{"formula": "4H-SiC", "case": "+2% isotropic strain within the (11-20) plane", "xc": "GFN1-xTB (tight binding)", "volume [Å3/atom]": 11.6, "lab value": "unstrained SiC (R3m): volume = 10.36 Å³/atom (diffraction)"}
{"formula": "NiMo", "sg": "P4/mmm, #123", "case": "in the unit cell of NiCu", "xc": "PBEsol", "net magnetic moment μ [μ_B/atom]": 0.00}
{"formula": "Sc2Ge2Te5", "sg": "P-3m1", "case": "+0.75% biaxial strain in the (0001) plane", "xc": "rev-vdW-DF2", "out-of-plane strain ε⊥ for the (0001) orientation [%]": -0.560}
{"formula": "EuYSi4N7", "sg": "P6_3mc, #186", "xc": "PBE+U", "largest single-site spin moment (m_max) [μB]": 6.740}
{"formula": "VAu7", "sg": "Fm-3m, #225", "xc": "PBEsol", "calculated band gap Eg [eV]": 0.00}
{"formula": "BP", "sg": "P-6m2, #187", "case": "+2% isotropic strain within the (0001) plane", "xc": "rev-vdW-DF2", "unit cell dimension a [angstrom]": 3.274, "lattice parameter c [angstrom]": 7.164, "theoretical density [g cm⁻³]": 2.087, "average nearest-neighbor distance ⟨dNN⟩ [angstrom]": 1.890, "d_min(B–first shell) [angstrom]": 1.890, "distance from B to its farthest first-shell neighbor [angstrom]": 1.890, "lab value": "unstrained BP (cubic, F-43m): density = 2.9 g/cm³ (298 K)"}
{"formula": "chalcopyrite CuInSe2", "sg": "I-42d", "case": "+2.4% biaxial strain in the (100) plane", "xc": "PBEsol", "volume [Å3/atom]": 24.5, "lab value": "unstrained CuInSe2 (I-42d): volume = 24.26 Å³/atom (diffraction)"}
{"formula": "wurtzite InN", "sg": "P6_3mc, #186", "case": "under 1.5 GPa pressure", "xc": "PBEsol", "volume change [%]": -1.065}